1. In₃Ga₂P₃Sb₂ in Cm: DFT-PBE unit cell dimension a 7.400 Å, cell length b 4.272 Å, c lattice constant 17.82 Å
2. Cs₆InAs₃(010) in P2₁/m, 12.9-Å-thick slab: DFT-PBE ionization energy 1.86 eV
3. alpha-cristobalite GeO2 in P41212: DFT-r2SCAN mean atomic volume 14.7 Å^3/atom [experiment: GeO2 (P42/mnm): volume = 9.26 Å³/atom (diffraction)]
4. ZrVNi₄(100) in C2/m, 7.8-Å-thick slab: DFT (LDA) work function φ 4.94 eV